Simulation summary

According to the Bethe-Salpeter equation (on r²SCAN's bands), K2S2O7 (C2) has a BSE-calculated electron–hole binding energy of the lowest-lying spin-singlet exciton of 2.070 eV, a splitting between the lowest singlet and the lowest bright exciton of 1185 meV, an energy of the first non-dark singlet exciton relative to the lowest singlet of 460 meV, a total oscillator strength per unit volume of the lowest-energy bright exciton of 0.11 per nm³, a first bright exciton's oscillator strength in its most strongly absorbed polarisation of 0.3 per nm³ and an exciton singlet–triplet splitting of 210.1 meV.
At the DFT-r2SCAN level, EuCuZnP2 (No. 156) shows a total magnetic moment per atom of 1.30 μ_B/atom.
At the G0W0 with the Bethe-Salpeter equation (from r²SCAN) level, CsBrCl2 (No. 62) shows a calculated optical gap E_opt from G_0W_0 plus the Bethe-Salpeter equation of 3.03 eV, a lowest direct exciton energy (G0W0+BSE) of 3.08 eV and a calculated exciton binding energy Eb accounted for in the optical band gap of 2.43 eV.
According to DFT-r2SCAN, Sb2SeS2 (No. 4) has a heat of formation of -0.27 eV per atom.
According to DFT-r2SCAN, Li2Hg3 (No. 199) has a density of 9.54 g/cm3, a cohesive energy per atom of 1.08 eV per atom and a density of states at the Fermi level of 0.38 per eV per atom.
According to DFT-r2SCAN, NaNi(SO4)F (No. 15) has a gravimetric energy density as a cathode for Na-ion batteries of 673 Wh/kg.
At the DFT-r2SCAN level, Fe3Sc2Ga3S12 (No. 173) shows a density of 3.24 g/cm3 and a cohesive energy per atom of 4.29 eV per atom.
At the DFT-r2SCAN level, NaLi5B2N4 (No. 2) shows an average volume per atom of 10.2 Å^3/atom.
According to DFT-HSE06, LiCoAsO4 (No. 122) has a calculated direct band gap of 4.12 eV and a density of 4.88 g/cm3.
At the DFT-r2SCAN level, K2Au3 (No. 166) shows an average volume per atom of 27.1 Å^3/atom. In experiments on K2Au3 (Immm), the volume is 27.04 Å³/atom (diffraction).
At the r²SCAN+rVV10 level, Rb3(CO3)F (R-3c) shows a bulk modulus B0 of 33 GPa.
According to spin-polarised G0W0@r²SCAN, Cr2O3 (R-3c) has an E(lowest empty d) − E_CBM (G0W0, r2SCAN starting point) of 0.00 eV.
At the DFT-r2SCAN level, TlBiO3 (No. 148) shows a density of 7.94 g/cm3, a decomposition energy (negative if stable) of 138 meV per atom and a cohesive energy per atom of 3.47 eV per atom.
According to DFT-r2SCAN, W3MoO8 (P1) (no spin) has a density of 9.78 g/cm3, a cohesive energy per atom of 6.43 eV per atom and a density of states at the Fermi level of 0.169 per eV per atom.
According to DFT-PBE, Cs2NaBiCl6 (No. 225) has a bulk modulus B0 of 17 GPa.
At the DFT-r2SCAN level, TiNbV (No. 129) shows a maximum atomic magnetic moment μ_max of 1.69 Bohr magnetons, a magnetisation μ0M of 0.00 T, an absolute DOS spin polarization at EF of 0.0 % and an E(lowest non-FM order) − E(FM) of -88 meV per magnetic atom.